Computed values

| Formula | Symmetry | Case | Method | Volume [Å^3/atom] | experimental value |
|---|---|---|---|---|---|
| TiSrO3 | Amm2, No. 38 | -1.5% uniaxial strain along [001] | PET-MAD-S 1.6 (machine-learned potential) | 11.8 | unstrained TiSrO3 (Pm-3m): volume = 11.85 Å³/atom (diffraction) |
| ZrF4 | Ccce, No. 68 | - | PBE+D3(BJ) | 12.5 | ZrF4 (P42/m): volume = 12.04 Å³/atom (293 K, diffraction) |
| MoWNb2 | P2/m, No. 10 | -2.4% biaxial strain in the (100) plane | LDA | 15.7 | - |
| Mn4NdSmGe4 | P4/mmm, No. 123 | - | PBE | 17.5 | - |
| GaInSbAs | R3m, No. 160 | - | vdW-DF-C09 | 29.3 | - |
| NiCdAg3Se4 | P-43m, No. 215 | spins alternating (110) planes | PBE | 25.3 | - |
| TaFeCa2O6 | P4/mmm, No. 123 | - | PBE | 12.2 | - |
| Sr3Ru2S7 | C2/m | at 1 GPa | PET-MAD-S 1.6 (machine-learned potential) | 21.6 | - |
| Zn4MgS5 | I-4m2, No. 119 | - | LDA | 19.4 | - |
| Cu5IrNbTi3 | Amm2, No. 38 | at 8 GPa | vdW-DF-C09 | 13.2 | - |
| ZnHg3MgTe5 | Imm2, No. 44 | +1.5% biaxial strain in the (100) plane | PBEsol | 33.5 | - |
| Ge5SiN8 | Pm, No. 6 | +1% biaxial strain in the (100) plane | PBEsol | 12.2 | - |
| Ga2TeSe | P-6m2, No. 187 | - | PBE+D3(BJ) | 27.3 | - |
| NbMo3S8 | Pmm2 | +3% uniaxial strain along [001] | r2SCAN+D3(BJ) | 18.5 | - |
| Ba7CaZr8O24 | Pm-3m | - | PBE | 15.1 | - |
| BaLaCu2O6 | P4/mmm | - | r2SCAN | 11.8 | - |
| Ta2SbVO10 | Pm | at 5 GPa | LDA | 11.2 | - |
| Hf3Sc2C4O | R3m, No. 160 | - | PBEsol | 12.2 | - |
| cubic GaP | - | - | PBEsol | 20.1 | volume = 20.24 Å³/atom (diffraction) |
| Mg5CdO6 | Cm, No. 8 | - | PBEsol | 12.5 | - |
| AlAgTi | P3m1, No. 156 | - | PBEsol | 16.2 | - |
| InBAs2 | P3m1, No. 156 | - | PET-OMat-S (machine-learned potential) | 21.0 | - |
| GaInAs2 | Aem2, No. 39 | -0.5% uniaxial strain along [001] | PET-OMat-S (machine-learned potential) | 26.6 | - |
| TiHfO4 | Pmmn, No. 59 | at 5 GPa | CHGNet 0.3.0 (machine-learned potential) | 10.5 | - |